Simulation summary

| Formula | Space group | Theory | Theoretical band gap [eV] | experiment |
|---|---|---|---|---|
| Hf16CuBa15O48 | I4mm | DFT-PBEsol | 0.87 | - |
| kesterite-type ZnCu2GeTe4 | - | DFT-HSE06 | 0.69 | - |
| ZrSr4N4 | P-1 | DFT-HSE06 | 1.79 | - |
| V8Zn16Bi7LaO48 | P1 | DFT-r2SCAN | 2.97 | - |
| Cs2Ba2(CO3)3 | I213 | r2SCAN+rVV10 | 5.14 | - |
| Sn2Zn2Sb3As | C2 | HSE06 with spin-orbit coupling | 0.28 | - |
| tetragonal GaAgS2 | - | an optimally tuned hybrid with spin-orbit coupling | 2.60 | band gap 2.73 eV |
| ZrLi2S3 | C2/m | r2SCAN+rVV10 | 1.74 | - |
| TiPt5Si | P4/mmm | DFT-r2SCAN | 0.00 | - |
| Pd3K2P2 | P21/c | DFT-r2SCAN | 0.00 | - |
| Ta16RhBa7O48 | P-31m | r2SCANh | 2.51 | - |
| luzonite-type Ga3InN4 | - | DD-r2SCANH with spin-orbit coupling | 2.44 | Ga3InN4 (alloy, P63mc): band gap 2.55 eV (film, 105 nm, 295 K, optical transmission) |